Compound  Symmetry  Method  Result  measured
Tb3TiBi5  P63/mcm  r2SCAN+rVV10  bulk modulus K 68 GPa  -
CsSCN  #62  r2SCAN+rVV10  volume 25.4 Å^3/atom  volume = 26.31 Å³/atom (diffraction)